## intermetallic ZrNb₃V₈ [P3m1], Ta_V center (site 2 of 4), 1-in-24 replacement
HISS results
density of states within about 0.4 eV of the Fermi level: 0.803 states/eV per atom

## intermetallic Ni₆CuIn₅ [P6̄m2], Co_Ni center, 1-in-18 replacement
PBEsol results
substitution energy: 0.60 eV

## InPbClI2 [Cmcm], sheet, 1 layer
r²SCAN+rVV10 results
cleavage energy: 0.39 J/m²

## ordered Si₀.₅Ge₀.₂₅Sn₀.₂₅ [P3m1], neutral v_Sn center (next to 4 Si), 36-atom cell, chemical potentials of the pure elements
OFR2 results
remark: doubtful: it includes the strain energy of another functional's geometry
defect formation energy: 2.85 eV

## SnSbAs2 [R3m], Cd substituting for Sb, 1 in 7
r²SCAN+rVV10 results
substitution energy: -0.11 eV

## barium scandium hafnium oxide (Ba₃ScHf₂O₉) [P3̄m1], neutral v_Ba center (site 1 of 2), 30-atom cell, chemical potentials of the pure elements
r²SCAN+D3(BJ)-ATM+SOC results
defect formation energy: 10.41 eV

## WMo3S2Se6 [Pm], neutral Se vacancy (site 1 of 6), 24-atom cell, from the pure elements
PET-OMAD-S (machine-learned potential) results
remark: doubtful: it includes the strain energy of another functional's geometry
defect formation energy: 3.00 eV

## LiBi4Nb3O14 [C2/c], neutral O vacancy (site 3 of 7), 44-atom cell
r2SCAN results
remark: doubtful: the cell isn't fully relaxed
calculated widest gap near the Fermi level: 1.849 eV
calculated gap between filled and empty levels: 1.057 eV
experiment: undoped LiBi4Nb3O14 (C2/c): band gap = 3.0 eV

## Al5PSb3As [Cm]
PBEsol results
mean distance from As to its 4 nearest neighbours: 2.486 Å
mean distance from Sb to its 4 nearest neighbours: 2.649 Å

## SrLa5Ag6 [Cmmm], (100) surface, 8.0 Å film
SOGGA results
work function: 2.86 eV

## CsLiHgTe2 [I-4m2], Mn substituting for Li, 1 in 5
TASK results
remark: doubtful: the moment doesn't fit the electron count, so bands are partly filled on this k-mesh
net spin moment of the cell: 5.35 μB
largest spin moment on one atom: 4.522 μB

## intermetallic Mg₃Sc₄Rh(110) surface [P4/mmm], t_film = 4.6 Å
r2SCAN results
work function: 3.28 eV

## intermetallic Ti₄MoNi [P4/mmm], neutral v_Mo center, 24-atom cell, chemical potentials of the pure elements
N12 results
remark: doubtful: it includes the strain energy of another functional's geometry
defect formation energy: 1.65 eV

## GaAlCl4 [P21/c], Se substituting for Cl (site 2 of 4), 1 in 16
HSE06 results
calculated widest gap near the Fermi level: 2.635 eV
calculated gap between filled and empty levels: 1.335 eV
net spin moment of the cell: 1 μB
largest spin moment on one atom: 0.288 μB

## strontium calcium indium arsenide (Sr₂CaIn₂As₄) [P1̄], neutral v_Ca center, 36-atom cell, chemical potentials of the pure elements
AM05 results
remark: doubtful: it includes the strain energy of another functional's geometry
defect formation energy: 3.07 eV

## copper bismuth oxide (CuBiO₃) [Pnma], (100) surface, t_film = 6.6 Å
PBEsol results
density of states within about 0.2 eV of the Fermi level: 0.562 states/eV per atom

## AlNb₂C MAX phase, Li_Al center, 1-in-8 replacement
PBEsol results
remark: doubtful
substitution energy: 1.70 eV

## intermetallic V₄Co₅(100) surface [I4/mmm], t_film = 7.6 Å
GAM results
density of states within about 0.2 eV of the Fermi level: 1.269 states/eV per atom

## intermetallic ScTiIr, slab cut parallel to the (001) plane, roughly 8 angstroms thick, using the ordered phase's crystallographic axes, outermost scandium atoms replaced by yttrium
PBEsol results
mean distance to the nearest neighbour: 2.531 Å
height between the outermost atoms: 6.945 Å
distance from a replaced site to the nearest atom of the rest of the film: 2.831 Å

## scandium tin telluride (Sc₅SnTe₅) [C2/m], (100) surface, t_film = 18.4 Å
r2SCAN results
work function: 3.85 eV

## RhPt3Cu12 [P4/mmm]
PET-MAD-S 1.6 (machine-learned potential) results
bulk modulus: 166 GPa

## ordered NbTe₁.₅Se₁.₅ [Pm]
r²SCAN+D3(BJ) results
density: 6.869 g/cm³
mean distance to the nearest neighbour: 2.696 Å
lattice constant a: 5.639 Å
lattice constant b: 3.589 Å
lattice constant c: 9.658 Å
β of the conventional cell: 94.94 °

## ordered Mg₀.₂₅Cd₀.₇₅S₀.₅Te₀.₅(010) surface [Cm], t_film = 8.7 Å
HSE06 results
surface energy: 0.30 J/m²

## CdZn3O4 [I-42m], (100) surface, 9.4 Å film
HSEsol results
calculated band gap: 1.20 eV
experiment: CdZn3O4 (alloy, P63mc): band gap = 2.46 eV (film, near-band-edge luminescence)